First-principles data

- M-carbon (C): GFN1-xTB (tight binding) volume 6 Å³/atom; vs experimental value: C (Fd-3m): volume 5.67 Å³/atom (diffraction)
- cubic PdSbSe (space group P2_13): DFT (r2SCAN) volume 22 Å³/atom; vs experimental value: volume 21.08 Å³/atom (diffraction)
- NaHg2SI (space group P4/mmm): DFT (r2SCAN) bulk modulus 26 GPa
- D019 WIr3: DFT (PBEsol) energy of formation -0.4 eV/atom
- orthorhombic InAl2As2Sb (space group Imm2), (0 1 0)-oriented surface, 4.2 Å thick layer: DFT (PBEsol) surface energy 0.6 J/m2
- cubic InN, (1 1 0)-oriented surface, 8.8 Å thick layer: hybrid DFT (HSE06) electron affinity 4.7 eV; vs experimental value: InN (P63mc): electron affinity 5.8 eV
- Fe5Ni2 (space group C2/m): PET-OMat-S (machine-learned potential) volume 11 Å³/atom
- orthorhombic TiMo2 (space group Fmmm): EAM (force field) volume 16 Å³/atom